Computed values

[PET-OMAD-S (machine-learned potential)] ScMo2Al4 in I4/mmm, (101) surface, 4.1 Å film: γ_surf = 1.79 J m-2
[TM] ZrV9Mo2Si4 in P1, far pair: density of states N(E) averaged over approximately E_F ± 0.4 eV = 1.054 states/eV per atom
[HISS] monoclinic wolframite ScNbO4, substitutional Re on the Nb site, doped with 12.5% rhenium (remark: doubtful): theoretical width of the largest electronic gap close to E_F = 2.790 eV; vs measured: undoped ScNbO4 (monoclinic wolframite-type, P2/c): band gap = 4.8 eV (powder, UV-vis diffuse reflectance)
[WC] (110) Na5H4F surface in C2/m, no. 12, slab thickness = 9.5 Å: theoretical smallest direct gap = 2.931 eV
[GGA-PBEsol] (010) CsCuAs surface in C2/m, no. 12, slab thickness = 4.1 Å: theoretical smallest direct gap = 0.302 eV
[r2SCAN+rVV10] delafossite CuAlO2 in R-3m, no. 166, substitutional Ag on the Al site, substituted fraction x = 1/16: total magnetic moment per cell = 2 μ_B, max. atomic spin moment m_s = 0.617 μ_B
[BEEF-vdW] Ca3Ag2Ge4 in C2/m, no. 12 (remark: doubtful: it includes the strain energy of another functional's geometry): formation enthalpy = -0.40 eV/atom
[EAM (force field)] TiCu2 in P6/mmm, no. 191 (remark: without LO-TO splitting): ω_max(Γ) = 238 cm-1
[r2SCAN+D3(BJ)] HfSHBr in R3m, no. 160, ultrathin sheet, 1 layer thick: theoretical smallest direct gap = 2.803 eV
[r²SCAN] (100) InGa2P2Sb surface in Imm2, no. 44, slab thickness = 8.1 Å: E_vac − E_VBM = 4.95 eV
[r2SCAN+SOC] (001) NbPtGe surface in Pnma, no. 62, slab thickness = 15.0 Å: E_vac − E_F = 4.53 eV
[GFN1-xTB (tight binding)] NbW3S6Se2 in P-6m2, no. 187, neutral S vacancy defect (site 1 of 3), 36-atom simulation cell: density of states N(E) averaged over approximately E_F ± 0.4 eV = 0.354 states/eV per atom
[r²SCAN] (100) TiAl2 surface in Pmmn, no. 59, slab thickness = 7.7 Å: density of states N(E) averaged over approximately E_F ± 0.2 eV = 0.798 states/eV per atom
[HSE12] (001) V2TiO5 surface in Cmcm, no. 63, slab thickness = 14.6 Å: max. atomic spin moment m_s = 1.644 μ_B
[HSE06] CsBaIrH6 in F-43m, (110) surface, 5.8 Å film: distance between the top and bottom atomic planes of the slab = 4.694 Å, smallest interatomic separation = 1.660 Å
[PBEsol+SOC] (100) H2MnOCl2 surface in Pnma, no. 62, slab thickness = 4.4 Å: EA = 3.61 eV
[r²SCAN] Ti4NbAl5 in Cm, Si substituting for Al (next to 6 Al, 2 Nb and 4 Ti), 1 in 15: lattice constant a = 17.39 Å, b = 2.899 Å, lattice parameter c = 6.656 Å, average distance from the impurity site to the 12 nearest atoms = 2.820 Å, relative change in volume per atom = -0.688 %
[AM05] Ga2SbS4 in I4/m, (100) surface, 14.4 Å film: density of states N(E) averaged over approximately E_F ± 0.2 eV = 0.654 states/eV per atom
[r²SCAN] Na3AuIn2 in Fd-3m, no. 227, neutral antisite In on the Au sublattice, 24-atom host supercell, chemical potentials taken from the elemental phases: E_f = 0.78 eV
[HSE06] (010) Ta5Sn surface in Cmmm, no. 65, slab thickness = 13.7 Å: theoretical bandgap energy = 0.00 eV
[HSE06] (100) Ag8Al3 surface in C2/m, no. 12, slab thickness = 8.8 Å (remark: doubtful: it includes the strain energy of another functional's geometry): γ_surf = 1.07 J m-2
[GGA-PBEsol] Ti2Mo3Si4 in P2_1/c, no. 14: formation enthalpy = -0.63 eV/atom
[DD-RSH-CAM] BaGaBO3F2 in P63/m: theoretical width of the largest electronic gap close to E_F = 9.802 eV, theoretical energy of the lowest unoccupied state relative to the highest occupied state = 9.802 eV
[HSE06] (010) Bi2InSbTe6 surface in Imm2, no. 44, slab thickness = 9.5 Å (remark: doubtful: the cells may differ in a second way, such as a distortion that only some of them made, so their differences needn't come from the stated change): E_vac − E_F = 4.29 eV
[r²SCAN] alpha-LiBi, substitutional Sn on the Bi site, substituted fraction x = 1/16: average distance from the impurity site to the 12 nearest atoms = 3.206 Å, relative change in volume per atom = -0.525 %
[AM05] Pb2Sn2Se2STe in Pmm2, no. 25 (remark: doubtful: it includes the strain energy of another functional's geometry): mixing energy relative to Pb2Sn2S3Te and Pb2Sn2Se3Te in the Pmm2 structure = -5.520 meV/atom
[N12] Y2GeCl2 in R-3m, no. 166: theoretical energy of the lowest unoccupied state relative to the highest occupied state = 0.000 eV
[LDA] BaCaLaNbO6 in Cm, no. 8 (remark: doubtful: it includes the strain energy of another functional's geometry): mixing energy relative to Ba2LaNbO6 and Ca2LaNbO6 in the C2/m structure = 13.30 meV/atom
[optPBE-vdW] Ti3Cu3O in Fd-3m, no. 227, substitutional Cl on the O site, substituted fraction x = 1/4: density of states N(E) averaged over approximately E_F ± 0.4 eV = 0.958 states/eV per atom
[r²SCAN] Co7Ag3 in Amm2, no. 38: theoretical bandgap energy = 0.00 eV
[MS-PBEl] (100) VPt2Pd6 surface in Fmmm, no. 69, slab thickness = 7.7 Å (remark: doubtful: it includes the strain energy of another functional's geometry): γ_surf = 1.97 J m-2
[r²SCAN] MgInBr3 in Pnma, (001) surface, 15.1 Å film: mean nearest-neighbour (NN) spacing = 2.735 Å, distance between the top and bottom atomic planes of the slab = 14.18 Å, smallest interatomic separation = 2.601 Å